Sc3In2AlN6 [P2/m]; r2SCAN (remark: doubtful); mean electron mass: 0.34 m_e
CaMnBi2 [P4/nmm]; LDA (remark: not the ground state); density of states within about 0.2 eV of the Fermi level: 0.686 states/eV per atom; spin polarisation near the Fermi level: -23.05 %; largest spin moment on one atom: 4.208 μB; vs expt.: ordered moment 3.73 μB (for Mn, at 10 K, by neutron diffraction, on a powder)
2H β-gallium selenide, nanosheet, 1L; r2SCAN+D3(BJ); cleavage energy: 0.3 J/m2
silica (SiO2), (110) thin film, around 12 angstroms thick, outermost oxygen swapped out for sulfur; PBEsol+D3(BJ); electron affinity: 4.0 eV
ZrTiN2 [R-3m]; r2SCAN; density of states within about 0.4 eV of the Fermi level: 0.360 states/eV per atom
MgCdZnO3(11-20) surface [P3m1], 10.0 Å thick; PBEsol; calculated smallest direct gap: 1.176 eV
TaZrCu [I4mm], neutral Ta_Zr, pure-element reservoirs, 27-atom supercell; r2SCAN; defect formation energy: 0.4 eV
WTiO4(001) surface [P21/c], 5.0 Å thick; optB88-vdW; electron affinity: 4.8 eV
MnP-type palladium monogermanide(010) surface, 3.6 Å thick; PBEsol; mean distance to the nearest neighbour: 2.503 Å; distance between the film's outermost nuclei: 2.704 Å; shortest distance between two atoms: 2.503 Å
Mg3Ni20B6 [Fm-3m], Co substituting for Ni (14-fold site), 1 in 20; LDA; net spin moment of the cell: 1.236 μB; largest spin moment on one atom: 0.827 μB
SrCa4S5(11-20) surface [R-3m], 6.1 Å thick; PBEsol; calculated smallest direct gap: 1.444 eV
PdTaNbSe6 [Cm]; PBE+D3(BJ); volume: 21 Å³/atom
YAuCu4 [F-43m], neutral V_Y, pure-element reservoirs, 24-atom supercell; revPBE (remark: doubtful: it includes the strain energy of another functional's geometry); defect formation energy: 3.2 eV
Ta2Si [I4/mcm], (101) surface, 9.8 Å film; PBE; surface energy: 2.6 J/m2
PbSb2O6-type calcium metaantimonate; PET-MAD-S 1.6 (machine-learned potential); volume: 13 Å³/atom; vs expt.: volume 13.27 Å³/atom (294 K, diffraction)
cubic perovskite strontium titanate, neutral V_Sr, cell size N_atoms = 40; PBEsol; calculated widest gap near the Fermi level: 1.966 eV; calculated gap between filled and empty levels: 0.000 eV; vs expt.: undoped SrTiO3 (perovskite, Pm-3m): band gap 3.3 eV
Sc3In2GaN6 [C2/m]; optB88-vdW (remark: doubtful); hole mass (harmonic mean over directions): 0.422 m_e
Sb4S3Te3, Ge_Sb (next to 1 S) in a sheet, 1 out of 8; PBE; lattice constant a: 4.059 Å; lattice constant b: 7.236 Å; height between the outermost atoms: 7.472 Å; mean distance from the doped site to its nearest neighbour: 2.362 Å; change in area per atom: -0.979 %
MgTlH3 [Pm-3m], Cd_Tl, 1 out of 8; mBJ; calculated widest gap near the Fermi level: 0.581 eV; calculated gap between filled and empty levels: 0.270 eV
zinc-blende SiGe, neutral V_Si, 54-atom cell, Ge-rich growth conditions; MACE-MPA-0 (machine-learned potential); defect formation energy: 2.1 eV
Cd3ZnTe4 [P-43m]; HSE06@PBE; calculated widest gap near the Fermi level: 1.544 eV; calculated gap between filled and empty levels: 1.544 eV
AuCuSn2(11-20) surface [P-3m1], 6.5 Å thick; PBE; mean distance to the nearest neighbour: 2.694 Å; distance between the film's outermost nuclei: 4.282 Å; shortest distance between two atoms: 2.660 Å
MgZnSn2O6 [R3]; PBE; lattice constant a: 5.350 Å; lattice constant c: 14.30 Å
Ti2CN [R-3m], vanadium substitutional on titanium, 1 out of 14; PBEsol; lattice constant a: 2.993 Å; lattice constant c: 14.72 Å; mean distance from the doped site to its 6 nearest neighbours: 2.101 Å; change in volume per atom: -0.770 %